Computed values

Compound, Symmetry, System, Functional, Volume per atom [Å³ per atom], experiment
fluoroperovskite CsCaF3, -, -, PBE+SOC, 18.8, -
H2NiSO5, C2/c, -, SevenNet-0 (machine-learned potential), 9.8, volume = 9.53 Å³/atom (diffraction)
Pb3Sn2ZnS6, P4mm, at 0.5 GPa, r2SCAN, 24.7, -
NiAs-type PtSn, P63/mmc, -1% strain applied along the [0001] axis, PET-MAD-S 1.6 (machine-learned potential), 20.2, unstrained PtSn (P63/mmc): volume = 19.78 Å³/atom (diffraction)
Ni2RuCuAl2, P-4m2, pressurized to 5 GPa, SevenNet-l3i5 (machine-learned potential), 14.8, -
LuBa2Cu3O6, P4/mmm, -, r2SCAN, 14.5, volume = 14.55 Å³/atom (diffraction)
Cd2FeNi3O8, R-3m, -, PBE+U, 11.8, -
B20 CoSi, P213, -, PBEsol, 10.6, -
hexagonal GeSb4Te7, -, biaxially strained by +2.4% in the (0001) plane, r2SCAN+rVV10, 32.4, -
anatase TiO2, -, biaxially strained by -1% in the (100) plane, PBEsol, 11.2, "unstrained TiO2 (I41/amd): volume = 11.37 Å³/atom (298 K, diffraction)"
K2TaNbO6, P4mm, -1% biaxial strain in the (001) plane, SevenNet-l3i5 (machine-learned potential), 13.3, -
CsFeS2, Immm, +0.5% strain applied along the [010] axis, r2SCAN, 29.7, unstrained CsFeS2 (Immm): volume = 28.79 Å³/atom (diffraction)
rutile GeO2, P42/mnm, -, MACE-MPA-0 (machine-learned potential), 9.7, volume = 9.20 Å³/atom (diffraction)
RuCoNiGe6, Imm2, -, PBEsol, 15.4, -
WAs2, I4/mmm, -, rev-vdW-DF2, 18.6, -
Y2ScGaN4, R-3m, -, PBEsol, 12.3, -
HgSnNAs, P3m1, -, LDA, 21.4, -
CdZnGa4O8, F-43m, -1.2% strain applied along the [110] axis, GFN1-xTB (tight binding), 11.8, -
ZnSiO3, R32, +1% biaxial strain in the (0001) plane, SevenNet-l3i5 (machine-learned potential), 9.4, unstrained ZnSiO3 (C2/c): volume = 11.05 Å³/atom (diffraction)
Gd4Fe3B6, R-3m, -, PBE+U, 14.1, -
CaFe2Se4, I41/amd, -, PBE, 22.0, -
wurtzite ZnS, P63mc, -, PBE+D3(BJ), 19.5, volume = 19.81 Å³/atom (diffraction)
Fe6PtNi, P4/mmm, -, vdW-DF-cx, 12.0, -
AgSn2, I4/mmm, -, PET-OMat-S (machine-learned potential), 24.3, -